DFT results

According to rSCAN, rock-salt SrS (space group Fm-3m) has a calculated Eg of 2.9 eV. Experimentally, it has a band gap of 4.3 eV (face-centred cubic).

According to PBE0, Sn₂Ge₅Si (space group P3m1) (biaxially strained by -1.6% in the (0001) plane) has a calculated Eg of 0.0 eV.

At the DFT (PBEsol) level, ScBN₂ (space group P3m1) shows a calculated Eg of 1.9 eV.

At the rev-vdW-DF2 level, h-BN (space group P6₃/mmc) (-3% biaxial strain parallel to (0001), zero out-of-plane strain) shows a calculated Eg of 3.8 eV. Experiment gives unstrained BN (hexagonal, P63/mmc) a band gap of 6.4 eV (approximate).

At the GW (G0W0 from PBE) level, CuPt-type InAlP₂ shows a calculated Eg of 2.0 eV. When Al0.5In0.5P (alloy, F-43m) is measured, the smallest direct gap is 2.69 eV (film, 5 K).

At the DFT (PBE) level, B2 MgAu (P = 12 GPa) shows a calculated Eg of 0.0 eV.

According to DFT-LDA, CoPd3 (space group P63/mmc) has a calculated Eg of 0.0 eV.

At the GLLB-SC level, Cu₂WS₂Se₂ (space group P2) shows a calculated Eg of 1.7 eV.

At the PBEsol+D3(BJ) level, Mg₂Zn₂S₃Se (space group P3m1) (biaxially strained by -0.8% in the (0001) plane) shows a calculated Eg of 1.8 eV.

According to DFT (PBE), GaIn₂BN₄ (space group Cm) has a calculated Eg of 0.4 eV.

According to HSE06@PBE, indium aluminum phosphide (InAl₂P₃) (space group Cm) has a calculated Eg of 2.5 eV.

At the DFT (PBEsol) level, intermetallic Lu₂CoIn₃ (space group P6₃/mmc) (ISPIN = 1) shows a calculated Eg of 0.0 eV.

According to GFN1-xTB (tight binding), TiO₂-B (-1% uniaxial deformation along [010]) has a calculated Eg of 2.1 eV. When TiO2 (TiO2 (B), C2/m) is measured, the band gap is 3.0 eV (n-type).

According to DFT-LDA, tantalum vanadium carbide (Ta₂VC₃) (space group Immm) has a calculated Eg of 0.0 eV.

According to GLLB-SC, zinc-blende BP (space group F-43m) has a calculated Eg of 1.8 eV. Experimentally, BP (F-43m) has a band gap of 2.0 eV (300 K).

According to HSE06@PBE, O3-NaRhO₂ has a calculated Eg of 3.1 eV. When it is measured, the band gap is 1.8 eV (298 K, UV-vis diffuse reflectance).